Computed values

## 2H-tungsten diselenide
r2SCAN+rVV10 results
average volume per atom: 21 Å³/atom
expt.: volume = 20.26 Å³/atom (diffraction)

## γ-TiCu, -1.2% biaxial strain in the (100) plane
PET-OMAD-S (machine-learned potential) results
average volume per atom: 14 Å³/atom
expt.: unstrained TiCu (P4/nmm): volume = 14.22 Å³/atom (diffraction)

## Ba2SrSnO (space group P4/mmm, no. 123)
LDA results
average volume per atom: 29 Å³/atom

## calcium oxide
PBEsol+D3(BJ) results
average volume per atom: 13 Å³/atom
expt.: volume = 13.95 Å³/atom (298 K, diffraction)

## ordered Si0.375Ge0.625 (space group R3m, no. 160)
PBEsol results
average volume per atom: 22 Å³/atom

## PtAg3 (space group Pm-3m, no. 221)
PBEsol results
average volume per atom: 16 Å³/atom

## SrCuCl4 (space group I4/mcm, no. 140)
PBEsol results
remark: not the ground state
average volume per atom: 24 Å³/atom

## CuSb2 (space group Pnnm)
r²SCAN results
average volume per atom: 23 Å³/atom

## GaVO4 (space group I-4)
PBEsol results
remark: doubtful: two programs disagree under PBEsol
average volume per atom: 20 Å³/atom

## Ti2PtAl3 (space group Cmmm, no. 65)
PBEsol results
average volume per atom: 15 Å³/atom

## Ti2MoCu (space group P4/mmm, no. 123)
HSE06 results
average volume per atom: 15 Å³/atom

## Y2VAsO8 (space group I-4m2, no. 119)
PET-OMAD-S (machine-learned potential) results
average volume per atom: 13 Å³/atom

## Pb3SnS4 (space group R-3m, no. 166), at 2 GPa
SCAN results
average volume per atom: 25 Å³/atom

## TiIn (space group Pmma, no. 51)
PET-OMAD-S (machine-learned potential) results
average volume per atom: 19 Å³/atom

## Hg2Zn2Se3Te (space group Pm, no. 6)
LDA results
average volume per atom: 26 Å³/atom

## NaTl3Br4 (space group Cmmm, no. 65), +1% uniaxial strain along [010]
MACE-MPA-0 (machine-learned potential) results
average volume per atom: 36 Å³/atom